At the BLYP level, Tl2SrPbBr6 (No. 146) shows a mean atomic volume of 42.9 Å³ per atom.

At the r²SCAN level, Ag2CdGeS2Te2 (No. 42) shows a mean atomic volume of 27.4 Å³ per atom.

At the PET-OMat-S (machine-learned potential) level, GeCSi6 (Pm) shows a mean atomic volume of 17.9 Å³ per atom.

At the GGA-PBEsol level, Sc2ZrCu3 (No. 123) shows a mean atomic volume of 16.6 Å³ per atom.

At the HISS level, B4N2PAs (No. 156) (at a pressure of 3 GPa) shows a mean atomic volume of 8.9 Å³ per atom.

According to GGA-PBEsol, Ta2IrPtCu2Al2 (No. 115) has a mean atomic volume of 14.6 Å³ per atom.

According to PET-OMAD-S (machine-learned potential), Zn4P2IBr (No. 82) has a mean atomic volume of 23.9 Å³ per atom.

At the r²SCAN level, InGa3As3N (No. 6) (uniaxial strain ε = +1.2% along [001]) shows a mean atomic volume of 20.8 Å³ per atom.

At the BEEF-vdW level, Nb9Fe2Ru (C2/m) shows a mean atomic volume of 16.4 Å³ per atom.

At the LDA level, GeSi2 (No. 10) shows a mean atomic volume of 20.2 Å³ per atom.

When unstrained SrIn2O4 (Pnma) is measured, the volume is 13.10 Å³/atom (diffraction). At the PET-MAD-S 1.6+D3(BJ) (machine-learned potential) level, SrIn2O4 (Pnma) (-0.8% biaxial strain in the (001) plane) shows a mean atomic volume of 13.0 Å³ per atom.

At the LDA level, Al3AsSb2 (No. 156) ((0001)-plane biaxial strain: -1.6%) shows a mean atomic volume of 25.7 Å³ per atom.

According to rVV10, Hf2SnS6 (No. 12) has a mean atomic volume of 23.3 Å³ per atom.

At the r2SCAN+SOC level, Zr2PdSb3 (No. 115) shows a mean atomic volume of 22.5 Å³ per atom.

According to MACE-MPA-0 (machine-learned potential), Ta3WV4Ge4 (No. 107) has a mean atomic volume of 14.9 Å³ per atom.

At the HSE level, Na2LiP (No. 194) shows a mean atomic volume of 20.0 Å³ per atom.

According to GGA-PBEsol, Mg2La3Ag (No. 123) has a mean atomic volume of 28.6 Å³ per atom.

According to HSE12, RbO3 (P21) (remark: doubtful: it relaxed to a cell whose proportions differ from the given one's by over 8%) has a mean atomic volume of 17.8 Å³ per atom.

According to HSE, Pd2AuIn3 (No. 164) has a mean atomic volume of 18.3 Å³ per atom.

At the GGA-PBEsol level, Mg3Hf2ZrIr3Al3 (No. 44) shows a mean atomic volume of 16.2 Å³ per atom.

According to rVV10, Sn3S3Se2Te (P3m1) has a mean atomic volume of 26.3 Å³ per atom.

At the GGA-PBEsol level, SrCaSeTe (R3m) shows a mean atomic volume of 30.4 Å³ per atom.

According to HSE12s, Ti2V2Mn (No. 139) has a mean atomic volume of 14.1 Å³ per atom.

According to GGA-PBEsol, Ag2HgSiS2Se2 (No. 42) has a mean atomic volume of 23.4 Å³ per atom.

At the GGA-PBEsol level, Zr4MgSn (No. 97) shows a mean atomic volume of 22.0 Å³ per atom.

At the mBEEF level, ScZrRuZn (No. 216) shows a mean atomic volume of 17.6 Å³ per atom.

Experiment gives Fe2B (I4/mcm) at ambient pressure a volume of 9.24 Å³/atom (diffraction). At the PET-OMat-S (machine-learned potential) level, CuAl2-type Fe2B (at a pressure of 8 GPa) shows a mean atomic volume of 8.8 Å³ per atom.

At the GGA-PBEsol level, BaSrSb2O4Cl2 (No. 38) shows a mean atomic volume of 19.4 Å³ per atom.

At the PET-OMat-S (machine-learned potential) level, MoSi (No. 221) shows a mean atomic volume of 14.1 Å³ per atom.

At the TPSS level, Ta3NbTi2C6 (P3m1) shows a mean atomic volume of 10.9 Å³ per atom.

According to r2SCAN+D3(BJ), HfNb3C4 (No. 65) has a mean atomic volume of 11.4 Å³ per atom.

When unstrained V3Si (Pm-3n) is measured, the volume is 13.03 Å³/atom (diffraction). According to LDA, A15 V3Si (Pm-3n) (-3% uniaxial strain along [110]) has a mean atomic volume of 12.2 Å³ per atom.